[HSE06@PBE] Zr3Ge3N8 [Imm2], +1% uniaxial strain along [001]: theoretical smallest direct gap = 2.129 eV
[GFN1-xTB (tight binding)] Ge5Si [Imm2], +1.5% biaxial strain in the (001) plane, other dimensions held: theoretical smallest direct gap = 0.258 eV
[DFT-PBEsol] baddeleyite-type TiO2 [P21/c], at 4 GPa: theoretical smallest direct gap = 2.274 eV; vs observed: TiO2 (anatase, I41/amd) at ambient pressure: smallest direct gap 3.98 eV (experiment quoted from earlier work)
[GW (G0W0@PBEsol)] Cu2AlGaO4 [P-3m1], -2% biaxial strain in the (0001) plane: theoretical smallest direct gap = 3.331 eV
[LAK] LaBiAl2O6 [I-42m]: theoretical smallest direct gap = 3.335 eV
[HSE06@PBE] AlB3N3P [Imm2], at 4.5 GPa: theoretical smallest direct gap = 2.887 eV
[GW (G0W0@PBEsol)] wurtzite MgTe, -3.6% biaxial strain in the (0001) plane, other dimensions held: theoretical smallest direct gap = 3.942 eV; vs observed: unstrained MgTe (β, wurtzite, P63mc): band gap 3.49 eV (direct)
[GW (G0W0@PBE)] 3R-MoTe2: theoretical smallest direct gap = 1.392 eV; vs observed: MoTe2 (P63/mmc): smallest direct gap 1.03 eV (room-temperature photoluminescence)
[PBE0@PBE] ordered Ga0.2Al0.8As [Cm], -3% uniaxial strain along [001]: theoretical smallest direct gap = 2.912 eV
[HSE06@PBE] 2H delafossite AuAlO2, +0.5% biaxial strain in the (0001) plane: theoretical smallest direct gap = 2.482 eV
[DFT-r2SCAN] Mg6CdZnO8 [P2/m], +1.5% biaxial strain in the (010) plane: theoretical smallest direct gap = 3.278 eV
[DFT-PBEsol] ordered GeZr0.5Ti0.5O3 [R3m], +2.4% uniaxial strain along [0001], other dimensions held: theoretical smallest direct gap = 2.569 eV